EV93 gives GdNi2P2 (I4/mmm) (-0.8% uniaxial strain along [100]) a density of states N(E) averaged over approximately EF ± 0.2 eV of 0.328 states/eV per atom, a spin polarization around the Fermi energy of 0.40 % and a largest atomic spin magnetic moment of 6.743 μB.
DFT (LDA) gives Be5Fe (#216) (uniaxial [001] strain of +3%) a density of states N(E) averaged over approximately EF ± 0.2 eV of 0.560 states/eV per atom, a spin polarization around the Fermi energy of -41.26 %, a largest atomic spin magnetic moment of 1.055 μB, a magnetocrystalline anisotropy energy (positive for an easy axis) of 0.003 meV atom⁻¹, a MAE per unit volume (positive for easy-axis anisotropy) of 0.064 MJ/m³ and a M_orb for the most magnetic atomic species of 0.108 μB.
DFT (PBEsol) predicts that VHf2TaSi4 (Pmmm) (at 12 GPa) has a density of states N(E) averaged over approximately EF ± 0.2 eV of 0.460 states/eV per atom.
HSE12s gives In2Ga2AsSb3 (#166) (remark: doubtful) a density of states N(E) averaged over approximately EF ± 0.2 eV of 0.433 states/eV per atom.
DFT (r2SCAN) predicts that AuCuIn2Sn4 (#156) (remark: doubtful) has a density of states N(E) averaged over approximately EF ± 0.2 eV of 0.366 states/eV per atom.
v2-sregTM predicts that A15 V3Sn has a density of states N(E) averaged over approximately EF ± 0.2 eV of 1.538 states/eV per atom.
DFT (PBEsol) gives Mo3Rh (#223) a density of states N(E) averaged over approximately EF ± 0.2 eV of 1.317 states/eV per atom.
DFT (PBEsol) predicts that Y2GaAl4Si (#38) has a density of states N(E) averaged over approximately EF ± 0.2 eV of 0.231 states/eV per atom.
optB88-vdW gives GaB4P4Sb (#44) a density of states N(E) averaged over approximately EF ± 0.2 eV of 0.025 states/eV per atom.
HSEsol predicts that Y2Cr2C3 (#12) has a density of states N(E) averaged over approximately EF ± 0.2 eV of 0.433 states/eV per atom.
In the lab, NiFe (alloy, Fm-3m) shows an ordered moment of 2.6 μB (for Fe, neutron diffuse scattering). r²SCAN+rVV10 gives NiFe (#221) a density of states N(E) averaged over approximately EF ± 0.2 eV of 1.318 states/eV per atom, a Fermi-surface average of vF of 3.087 10⁵ m/s, a spin polarization around the Fermi energy of -79.11 % and a largest atomic spin magnetic moment of 3.150 μB.
DFT (r2SCAN) gives NiRu7 (#187) (-0.5% (10-10) biaxial strain) a density of states N(E) averaged over approximately EF ± 0.2 eV of 1.081 states/eV per atom, a strain energy of 1.454 meV atom⁻¹ and a mean in-plane stress σ∥ (positive = tensile) of -3.191 GPa.
DFT (PBEsol) gives Mo3IrN (#221) a density of states N(E) averaged over approximately EF ± 0.2 eV of 0.880 states/eV per atom, a Hill shear modulus of 178.3 GPa, an isotropic Young's modulus in the Voigt–Reuss–Hill (VRH) scheme of 452.4 GPa, a c11 of 649.5 GPa, a c12 of 164.3 GPa and a c44 of 144.8 GPa.
MS-PBEl predicts that A15 V3Au (-0.75% (111) biaxial strain) has a density of states N(E) averaged over approximately EF ± 0.2 eV of 1.569 states/eV per atom, a strain energy of -0.131 meV atom⁻¹ and a mean in-plane stress σ∥ (positive = tensile) of -0.873 GPa.
DFT (r2SCAN) predicts that La4IrSeS2 (#10) (uniaxial [001] strain of +1.2%) has a density of states N(E) averaged over approximately EF ± 0.2 eV of 0.687 states/eV per atom, a strain energy of 0.832 meV atom⁻¹ and a uniaxial stress (+ tensile, − compressive) of 0.914 GPa.
BEEF-vdW gives VWZn (#156) (-1% (11-20) biaxial strain) a density of states N(E) averaged over approximately EF ± 0.2 eV of 0.775 states/eV per atom, a Fermi-surface average of vF of 2.953 10⁵ m/s, a strain energy of 3.435 meV atom⁻¹ and a mean in-plane stress σ∥ (positive = tensile) of -3.868 GPa.